Calculated properties

With r2SCAN meta-GGA, we obtain for Hf3MoC4 (R-3m) a compression modulus of 271 GPa. Calculations on ScIrSb (F-43m) with r2SCAN+rVV10 yield a compression modulus of 140 GPa. Calculations on In₃Se₄ (R3̄m, no. 166) with r2SCAN+rVV10 yield a compression modulus of 41 GPa. With r2SCAN+D4, we obtain for 1T-Se₂Ti (P3̄m1, no. 164) a compression modulus of 33 GPa. Calculations on Cl₂Fe₂O₄Sr₃ (I4/mmm, no. 139) with r2SCAN meta-GGA yield a compression modulus of 74 GPa. Calculations on CSc₅ (R3̄m, no. 166) with r2SCAN+rVV10 yield a compression modulus of 69 GPa. With r2SCAN meta-GGA, we obtain for Ag₃NaO₂ (Ibam, no. 72) a compression modulus of 69 GPa. With r2SCAN+U, we obtain for Cu₃Nb₂O₈ (P1̄, no. 2) a compression modulus of 121 GPa. Calculations on Ba₃O₈Sb₂ (R3̄m, no. 166) with r2SCAN meta-GGA yield a compression modulus of 73 GPa. Calculations on CaRh₃Ti₂ (P4/mmm, no. 123) with DFT (PBEsol) yield a compression modulus of 128 GPa. With r2SCAN meta-GGA, we obtain for Al₈O₁₄Sn (Pmc2₁, no. 26) a compression modulus of 141 GPa. With r2SCAN+rVV10, we obtain for BaAg2Ge2 (I4/mmm) a compression modulus of 68 GPa. Calculations on BaMg₂O₈P₂ (P3̄, no. 147) with r2SCAN meta-GGA yield a compression modulus of 74 GPa. With r2SCAN meta-GGA, we obtain for Ge₃LaNi₂ (I4/mmm, no. 139) a compression modulus of 112 GPa. With r2SCAN+rVV10, we obtain for Bi₂CaTe₄ (R3̄m, no. 166) a compression modulus of 31 GPa. Calculations on Ag₁₆CoHg₈S₂₄Se₈Sn₇ (Cm, no. 8) with r2SCAN+rVV10 yield a compression modulus of 51 GPa. Calculations on GeRh₃Y₂ (R3̄m, no. 166) with r2SCAN meta-GGA yield a compression modulus of 148 GPa. With r2SCAN meta-GGA, we obtain for MgCdS2 (P-4m2) a compression modulus of 60 GPa. Calculations on HoNi₄Zn₈ (I4/mmm, no. 139) with r2SCAN meta-GGA yield a compression modulus of 127 GPa. Calculations on IrMg₂Si (P6₃/mmc, no. 194) with r2SCAN meta-GGA yield a compression modulus of 117 GPa. With r2SCAN meta-GGA, we obtain for InO₄V (P1̄, no. 2) a compression modulus of 94 GPa. Measurements on InO4V (Cmcm) find a bulk modulus of 69 GPa (powder, synchrotron X-ray diffraction in a diamond-anvil cell). Calculations on chalcopyrite AgGaTe₂ with r2SCAN+rVV10 yield a compression modulus of 49 GPa. In experiments on it, the bulk modulus is 35.7 GPa (chalcopyrite). Calculations on GaNbO₄ (Cmmm, no. 65) with r2SCAN meta-GGA yield a compression modulus of 212 GPa. With r2SCAN+D4, we obtain for La₄N₃ (R3̄m, no. 166) a compression modulus of 72 GPa.